- Cu2FeSnS4 [I-42m]: PBE ΔHf -0.34 eV per atom [expt.: formation enthalpy = -417.3 kJ/mol, or -0.5406 eV/atom (298.15 K, calorimetry of reaction from binary sulfides)]
- Al2ScInN4 [#156], ε_biax = -1% in the (10-10) plane: PBE mean atomic volume 12.8 Å³ per atom